When BiFeO₃ (bismuth ferrite) (space group #161) (under biaxial strain of +0.5% in the (0001) plane) is calculated with PBEsol (remark: not the ground state), the near-Fermi-level density of states (DOS, window half-width ≈ 0.2 eV) is 0.609 states/eV per atom, the spin polarization near the Fermi level is -63.13 %, the largest atomic spin magnetic moment is 2.825 μB, the E_strain is 0.391 meV atom⁻¹ and the avg. in-plane stress (+ = tension) is 1.263 GPa. Experiment gives unstrained BiFeO3 (R3c) an ordered moment of 3.75 μB (for Fe).
When hexagonal Ni₂In (space group #194) (under 8 GPa) is calculated with TPSS, the calculated energy band gap is 0.0 eV.
When Si3 Ta2 Zr1 (space group #164) is calculated with MACE-MPA-0 (machine-learned potential), the volume is 17 Å³/atom.
When Co3 Ta1 Zr2 (space group #8) is calculated with PBEsol, the magnetic moment is 0.2 Bohr magnetons per atom.
When CdZn3SSe3 (space group R3m) is calculated with PBEsol, the directionally averaged hole effective mass (harmonic mean) is 0.243 mₑ, the Voigt–Reuss–Hill shear modulus is 24.92 GPa, the isotropic Young's modulus in the Voigt–Reuss–Hill (VRH) scheme is 66.20 GPa, the elastic tensor component C11 is 103.4 GPa and the elastic tensor component C12 is 46.29 GPa.
We ran LDA on Mo3 S8 Sn1 (space group #187) and found that its near-Fermi-level density of states (DOS, window half-width ≈ 0.4 eV) is 0.095 states/eV per atom.
When SiO₂ (silica) (space group #180) (under 4 GPa) is calculated with r²SCAN, the calculated minimum direct band gap is 6.552 eV. Experiment gives SiO2 (P42/mnm) at ambient pressure an optical gap of 8.75 eV (single crystal, 290 K, optical absorption threshold).
When Ba3 O9 Sn1 Ti2 (space group #123) (under 8 GPa) is calculated with AM05, the calculated energy band gap is 1.8 eV.